DFT results

We ran HSE06 hybrid DFT on Pt4Zr2HfGe4 in No. 71 (cell parameters taken from HfZr2Ni4Ge4) and found that its average DOS within approximately ±0.4 eV of the Fermi level is 0.181 states/eV per atom.

When Pd2SbTe3 in No. 164 is calculated with rev-vdW-DF2, the average DOS within approximately ±0.4 eV of the Fermi level is 0.504 states/eV per atom.

When Mo3Pt5 in Pbam is calculated with r2SCAN meta-GGA, the average DOS within approximately ±0.4 eV of the Fermi level is 0.978 states/eV per atom and the energy per atom referenced to the P4/mmm structure is 102.2 meV per atom.

We ran rMS-RPBEl on V2S5 in No. 11 (uniaxially strained by +1% along [010]) and found that its average DOS within approximately ±0.4 eV of the Fermi level is 0.191 states/eV per atom.

We ran r2SCAN meta-GGA on ordered In2.5Al0.5P2Bi in No. 156 and found that its average DOS within approximately ±0.4 eV of the Fermi level is 0.138 states/eV per atom.

When SnSTe in No. 216 is calculated with DFT (PBEsol), the average DOS within approximately ±0.4 eV of the Fermi level is 0.353 states/eV per atom, the Voigt–Reuss–Hill shear modulus is 7.68 GPa, the modulus of elasticity (Hill average) is 21.46 GPa, the elastic constant C11 is 46.97 GPa, the elastic constant C12 is 29.12 GPa and the elastic constant C44 is 6.94 GPa.

We ran DFT-LDA on Sr2PtAuGa12 in I4/mmm (+1% biaxial strain in the (100) plane) and found that its average DOS within approximately ±0.4 eV of the Fermi level is 0.294 states/eV per atom.

When Sc6Zr3SO2 in C2/m (+4.5% shear strain between [001] and [010]) is calculated with HSE06 hybrid DFT, the average DOS within approximately ±0.4 eV of the Fermi level is 0.605 states/eV per atom, the E_strained − E_unstrained is 6.041 meV per atom and the shear stress component is 2.292 GPa.

We ran DFT (PBEsol) on In2Al5As6Bi in No. 160 and found that its average DOS within approximately ±0.4 eV of the Fermi level is 0.130 states/eV per atom.

When ordered W0.0625Mo0.9375 in No. 221 is calculated with r2SCAN+SOC, the average DOS within approximately ±0.4 eV of the Fermi level is 0.608 states/eV per atom.

When TiW2CrN4 in P3m1 (P3m1 order with 9% unlike pairs) is calculated with DFT (PBEsol), the average DOS within approximately ±0.4 eV of the Fermi level is 0.526 states/eV per atom.

Measurements on Fe2Sr3O4Cl2 (I4/mmm) find an ordered moment of 2.82 μB (for Fe). We ran HSE06 hybrid DFT on Fe2Sr3O4Cl2 in No. 139 and found that its average DOS within approximately ±0.4 eV of the Fermi level is 0.079 states/eV per atom, its near-EF spin polarization is -99.98 % and its highest spin moment of any atom is 3.713 μB.

We ran DFT (PBEsol) on Pd3MoTe2Se6 in No. 1 and found that its average DOS within approximately ±0.4 eV of the Fermi level is 0.529 states/eV per atom.

We ran HSEsol on VAl3C2P2 in No. 164 (cell parameters taken from Ti3VC2P2) and found that its average DOS within approximately ±0.4 eV of the Fermi level is 0.263 states/eV per atom.

When ZrV3O8 in Cm is calculated with DFT (PBEsol), the average DOS within approximately ±0.4 eV of the Fermi level is 0.364 states/eV per atom, the near-EF spin polarization is 89.87 % and the highest spin moment of any atom is 1.271 μB.

When Ge5Si7C4 in Pm (+2% uniaxial strain along [001], other dimensions held) is calculated with optPBE-vdW, the average DOS within approximately ±0.4 eV of the Fermi level is 0.083 states/eV per atom.